Computed values

Q: What does MACE-MPA-0 (machine-learned potential) give for Ge8Si7C [Cm, #8] (under an applied pressure of 6 GPa)?
A: The volume is 19.1 Å^3/atom.

Q: What does PET-OMat-S (machine-learned potential) give for NbTaO5 [Pmc21, #26]?
A: The volume is 18.2 Å^3/atom.

Task: estimate the PET-OMAD-S (machine-learned potential) result for ZrTi2N3 [P2/m] (+1.2% uniaxial strain along [010]).
Answer: volume 10.2 Å^3/atom

In the lab, SnO2 (P42/mnm) shows a volume of 11.92 Å³/atom (diffraction).
Task: estimate the GGA-PBEsol result for rutile SnO2 [P42/mnm].
Answer: volume 12.2 Å^3/atom

Task: estimate the PBE+D3(BJ) result for MoSeTe [P-6m2, #187] ((0001) plane strained biaxially by -1%).
Answer: volume 21.5 Å^3/atom

Q: What does GGA-PBEsol give for FeZnYO4 [R3m, #160]?
A: The volume is 12.2 Å^3/atom.

Q: What does AM05 give for GaAl3As4 [Cm]?
A: The volume is 23.3 Å^3/atom.

Q: What does MACE-MPA-0 (machine-learned potential) give for HfWCr2N4 [P3m1, #156]?
A: The volume is 9.8 Å^3/atom.

Experimentally, AlScO3 (Pnma) has a volume of 9.30 Å³/atom (293 K, diffraction).
Task: estimate the MACE-MPA-0 (machine-learned potential) result for AlScO3 perovskite.
Answer: volume 9.5 Å^3/atom

Task: estimate the r²SCAN result for Mo3Cr3Ge2 [R32].
Answer: volume 13.5 Å^3/atom

Measurements on GeO2 (P3221) find a volume of 13.54 Å³/atom (298 K, diffraction).
Task: estimate the PET-OMat-S (machine-learned potential) result for alpha-quartz GeO2 [P3221, #154].
Answer: volume 14.4 Å^3/atom

In experiments on unstrained SnSe (Fm-3m), the volume is 27.27 Å³/atom (diffraction).
Task: estimate the DFT-LDA result for rock-salt SnSe [Fm-3m] (-0.75% uniaxial strain along [001]).
Answer: volume 26.1 Å^3/atom

Experiment gives unstrained VB2 (P6/mmm) a volume of 7.93 Å³/atom (295 K, diffraction).
Q: What does GGA-PBEsol give for AlB2-type VB2 (uniaxial strain ∥ [1-100]: +1.6%)?
A: The volume is 7.7 Å^3/atom.

Task: estimate the DFT-LDA result for Nb2W [P-3m1, #164].
Answer: volume 16.4 Å^3/atom

In the lab, KCr3O8 (C2/m) shows a volume of 14.85 Å³/atom (diffraction).
Task: estimate the GGA-PBE result for KCr3O8 [C2/m] (spins alternating (010) planes).
Answer: volume 15.8 Å^3/atom

Q: What does PBE+D3(BJ) give for NbPBr [P-6m2, #187] ((0001) plane strained biaxially by -0.75%)?
A: The volume is 19.1 Å^3/atom.

Experimentally, ZrNi (Cmcm) has a volume of 16.65 Å³/atom (diffraction).
Q: What does r²SCAN give for CsCl-type ZrNi?
A: The volume is 16.3 Å^3/atom.

Measurements on Ag3LiO2 (Ibam) find a volume of 14.10 Å³/atom (diffraction).
Task: estimate the r2SCAN+D3(BJ)-ATM result for Ag3LiO2 [R-3m, #166].
Answer: volume 16.0 Å^3/atom

Measurements on AlYO3 (P63/mmc) find a volume of 12.34 Å³/atom (diffraction).
Q: What does vdW-DF-cx give for AlYO3 [P3m1]?
A: The volume is 11.7 Å^3/atom.

Q: What does GGA-PBE give for ordered Sc0.5In0.5N [P-3m1, #164] (uniaxial strain ∥ [0001]: -1.2%)?
A: The volume is 12.2 Å^3/atom.

Task: estimate the GGA-PBE result for CdCsClI2 [Pmmm, #47].
Answer: volume 39.3 Å^3/atom

Task: estimate the GGA-PBE result for SrPt2As2 [P4/nmm] (-1.5% uniaxial strain along [100]).
Answer: volume 20.5 Å^3/atom

Task: estimate the EAM (force field) result for Al3Cu3Co [R3m, #160] ((0001) plane strained biaxially by +1.2%) (remark: doubtful: it relaxed to a cell whose proportions differ from the given one's by over 8%).
Answer: volume 14.1 Å^3/atom

In the lab, unstrained GaCuSe2 (I-42d) shows a volume of 21.76 Å³/atom (293 K, diffraction).
Q: What does GGA-PBEsol give for chalcopyrite GaCuSe2 [I-42d, #122] ((001) plane strained biaxially by +1.6%)?
A: The volume is 21.8 Å^3/atom.